Computed values

Crystal  Space group  Case  Functional  Remark  Calculated smallest direct gap [eV]  lab value
ordered MgS0.875Se0.125  P3m1  -  GGA-PBEsol  -  2.655  -
SrPbTi2O6  Fm-3m  -  HSEsol  -  3.347  -
epsilon-FeSi  P213  -3% uniaxial strain along [001]  HSEsol  doubtful: the step to a band edge, which was taken from another method's bands, may not hold here  1.266  unstrained FeSi (cubic FeSi (B20), P213): smallest direct gap = 0.07 eV (single crystal, 7 K, spectroscopic ellipsometry)
SnSi5Ge6  Cm  -  HSE  -  0.881  -